r2SCAN meta-GGA run on zircon-type holmium orthophosphate finished: bulk modulus B = 159 GPa [observed: bulk modulus 152 GPa (zircon, single crystal, 300 K, high-pressure single-crystal XRD)]
r2SCAN meta-GGA run on Ca2Sn3O8 [C2/m] finished: EFG tensor eigenvalue Vzz for Ca = -1.98 ×10²¹ V/m², electric field gradient asymmetry η at the calcium nucleus = 0.05, Ca quadrupolar coupling constant CQ (absolute value) = 1.96 MHz, frequency of the uppermost Ca NQR line = 0.419 MHz
r2SCAN meta-GGA run on Ni2Cu5Zn2 [Cm] finished: reflectivity for light of wavelength 450 nm = 60 %, reflectivity for light of wavelength 550 nm = 65 %, reflectivity for light of wavelength 633 nm = 67 %, reflectivity for light of wavelength 650 nm = 68 %
r2SCAN+rVV10 run on Ba2In2Bi2As [C2/m] finished: ε2^inter(3 eV) = 12, ε2^inter(5 eV) = 6.2